Simulation summary

At the DFT-PBEsol level, Ta2Si3C5 [R3m] shows a N(E) within ~0.4 eV of E_F of 0.304 states/eV per atom.

At the rev-vdW-DF2 level, As replacing S (AsS) (next to 3 W) in MoWS4 [P-6m2] (1-in-16 replacement) (remark: doubtful: it includes the strain energy of another functional's geometry) shows an energy of substitution of 2.2 eV.

According to SevenNet-l3i5 (machine-learned potential), a neutral C vacancy in TaNbC2 [R-3m] (28-atom cell, from the pure elements) has a formation energy of 0.3 eV.

At the DFT (LDA) level, a sheet of CuZnAsBr [R3m] (1 layer) (remark: doubtful) shows a work function φ of 5.3 eV.

At the DFT-r2SCAN level, a neutral O-site vacancy (VO) (4-fold site) in MnInO3 [P63/mmc] (supercell size: 30 atoms, reference: pure elements) (remark: not the ground state; doubtful: it includes the strain energy of another functional's geometry) shows a formation energy of 4.6 eV.

According to DFT-PBEsol, MoTiZrHfSi8 [P2] (remark: doubtful: it includes the strain energy of another functional's geometry) has an enthalpy of formation of -0.6 eV/atom.

According to revTPSS, a (0 0 1)-oriented KF surface [Fm-3m] (21.2 Å thin film) has an electron affinity of 0.5 eV.

At the DFT-PBE level, B2 RuAl [Pm-3m] shows a N(E) within ~0.4 eV of E_F of 0.754 states/eV per atom, a Hill shear modulus of 106.2 GPa, an E_VRH of 271.4 GPa, a C11 of 314.9 GPa, a C12 of 148.5 GPa and a C44 of 125.0 GPa. Experimentally, it has a shear modulus of 106 GPa (polycrystal, experimental column of Table 8) and a Young's modulus of 271 GPa (polycrystal, experimental column of Table 8).

At the DFT-PBEsol level, a (0 1 0)-oriented NbTaO5 surface [P21/m] (3.8 Å thin film) shows an ionization energy of 6.8 eV.

At the DFT-PBE level, a neutral S-site vacancy (VS) (site 3 of 3) in a sheet of W4SeS7 (supercell of 36 atoms) (remark: doubtful) shows an electron affinity of 4.2 eV.

According to DFT-PBEsol, neutral antisite Ir on the Al sublattice (IrAl) in AlIr3 [Pm-3m] (supercell of 32 atoms) has a N(E) within ~0.4 eV of E_F of 0.842 states/eV per atom.

According to DFT-r2SCAN, TiMgSnTe4 [R3m] has a N(E) within ~0.2 eV of E_F of 0.448 states/eV per atom, a spin polarization P close to the Fermi level of 61.33 % and a maximum site-projected spin moment of 0.443 μB.

According to r2SCAN+D3(BJ), Ga4SSe3 [Cm] has an average electron effective mass of 0.22 mₑ.

At the WC level, a (1 0 0)-oriented BiIn surface [P4/nmm] (12.4 Å thin film) shows a work function φ of 4.1 eV.

According to DFT-PBEsol, a (1 1 0)-oriented MgAgAs-type NiLuSb surface (6.6 Å thin film) has an E_surf of 1.5 J/m².

At the SevenNet-l3i5 (machine-learned potential) level, the (10-10) surface of InAlAs2 [P-3m1] (6.7 Å film) shows an E_surf of 0.4 J/m².

At the DFT (LDA) level, the (111) surface of L12 Ni3Fe [Pm-3m] (4.1 Å film) (remark: doubtful: it includes the strain energy of another functional's geometry) shows an E_surf of 2.5 J/m².

According to DFT-r2SCAN, Ta2ScLaO8 [I-4] has a volume of 13 Å³ per atom.

At the PET-MAD-S 1.6 (machine-learned potential) level, Mg7Li [Im-3m] shows an enthalpy of formation of 0.0 eV/atom.

At the PBE+D3(BJ) level, a 2D form of W2S3Se [Cm] (2 ML) (remark: doubtful) shows an average electron effective mass of 0.53 mₑ.

According to DFT-PBEsol, Br replacing Se (BrSe) (4-fold site) in Fe4Ba2S3Se3 [Amm2] (1-in-6 replacement) (remark: doubtful) has an energy of substitution of 1.8 eV.

According to MACE-MPA-0 (machine-learned potential), Cd3Na [Fm-3m] has a volume of 23 Å³ per atom.

According to HSE06@PBE, the (110) surface of zinc-blende InP [F-43m] (16.6 Å film) has a computed band-gap energy of 1.7 eV. Experiment gives bulk InP (F-43m) a band gap of 1.3 eV (300 K).

At the DFT-PBE level, RuCu3 [Pm-3m] shows a N(E) within ~0.4 eV of E_F of 0.942 states/eV per atom.